Computed values

| crystal | space group | system | theory | remark | result | measured |
|---|---|---|---|---|---|---|
| ScIn3N4 | Pm-3m | - | HSE06 | - | calculated minimum vertical band gap 1.915 eV | - |
| marcasite-type RuP2 | - | +3% biaxial strain in the (100) plane | CHGNet 0.3.0 (machine-learned potential) | doubtful: it relaxed to a cell whose proportions differ from the given one's by over 8%; without LO-TO splitting | highest-frequency Γ mode without LO–TO splitting 273 cm^-1 | - |
| Ca2OsO4 | Cmce | - | LDA | - | DOS within ~0.4 eV of EF 0.478 states/eV per atom; largest atomic spin magnetic moment 0.000 Bohr magnetons | - |
| C15 NbCo2 | Fd-3m | -1.5% biaxial strain in the (001) plane | PBE | - | average volume per atom 12.4 A^3/atom | unstrained NbCo2 (Fd-3m): volume = 12.95 Å³/atom (diffraction) |
| cubic perovskite SrNbO3 | Pm-3m | +2.4% biaxial strain in the (001) plane | PBE | - | calculated band gap 0.00 eV | - |
| Mn2HgSi | P4/mmm | - | r²SCAN | - | DOS within ~0.2 eV of EF 0.505 states/eV per atom; mean Fermi velocity ⟨vF⟩ 4.280 10⁵ m/s; spin polarization near EF -12.57 %; largest atomic spin magnetic moment 3.002 Bohr magnetons | - |
| B4Sb2AsP | P-42m | - | PET-MAD-S 1.6 (machine-learned potential) | - | bulk modulus 126 GPa | - |
| RuRhCo2 | P4/mmm | - | PET-OMat-S (machine-learned potential) | - | c44 176.5 GPa; Poisson's ratio (Voigt–Reuss–Hill average) 0.216; polycrystalline longitudinal sound velocity 5.532 km s⁻¹; speed of sound (shear waves, polycrystal) 3.331 km s⁻¹; elastic Debye temperature θD 475.2 K | - |